First-principles data

| Crystal | Symmetry | Case | Functional | Remark | Result | measured |
|---|---|---|---|---|---|---|
| Al₂PdAu | Fm-3m | constrained to the Li₂PdAu lattice | r2SCAN+rVV10 | - | N(E) within ~0.2 eV of EF 0.185 states/eV per atom; G_VRH 67.12 GPa; isotropic Young's modulus in the Voigt–Reuss–Hill (VRH) scheme 185.7 GPa; C11 301.7 GPa; C12 247.7 GPa; C44 121.4 GPa | - |
| WMo₃N₄ | P-3m1 | ε_biax = +1% in the (0001) plane | DFT-PBE | - | unit-cell edge length a 2.886 angstrom; c-axis length 11.40 angstrom; mass density 10.66 g cm⁻³; mean nearest-neighbour distance 2.177 angstrom; shortest bond length from N to its first coordination sphere 2.156 angstrom; maximum first-shell N–neighbour separation r_max 2.218 angstrom | - |
| Mn (manganese metal) | Im-3m | - | CHGNet 0.3.0 (machine-learned potential) | - | atomic volume 10.9 Å3/atom | Mn (I-43m): volume = 12.21 Å³/atom (298 K, diffraction) |
| Al₂TeSe | R3m | - | PBE+D3(BJ) | - | lowest Γ-point phonon frequency excluding acoustic modes (imaginary reported as negative) 54.25 cm^-1; average high-frequency dielectric constant 7.725 | - |
| GeSiO₄ | F-43m | - | DFT-PBE | - | static k value 4.4 | - |
| MgCuZnO3 | P3m1 | - | DFT-PBEsol | - | lowest Γ-point phonon frequency excluding acoustic modes (imaginary reported as negative) 72.94 cm^-1 | - |
| CoPt₂Cu | Pmmm | - | DFT-PBE | - | N(E) within ~0.2 eV of EF 0.907 states/eV per atom; average electron speed at the Fermi level 3.385 10⁵ m/s; spin polarization near the Fermi level -57.76 %; largest on-site spin moment 2.000 Bohr magnetons; unscreened plasma energy averaged over polarisation directions 6.129 eV; direction-averaged resistivity scaling figure of merit (ρ0λ) 7.648 10⁻¹⁶ Ω m² | - |
| MnRuO₃ | R3c | ε_biax = +2% in the (0001) plane | DFT-r2SCAN | doubtful | magnetic moment 0.60 μB/atom | - |
| NiPt | P-6m2 | uniaxial strain ∥ [0001]: +3.6% | DFT (LDA) | doubtful | E_strain 13.94 meV atom⁻¹ | - |
| IrNi₃Si₄ | Pm | ε_biax = -1% in the (100) plane | DFT-PBE | doubtful | E_strain 1.879 meV atom⁻¹ | - |
| TiGeC₂ | P6₃mc | - | PET-OMat-S (machine-learned potential) | without LO-TO splitting | highest optical phonon frequency at Γ 723 cm^-1 | - |
| YAlGa2N4 | R3m | - | PET-MAD-S 1.6 (machine-learned potential) | - | bulk modulus B0 223 GPa | - |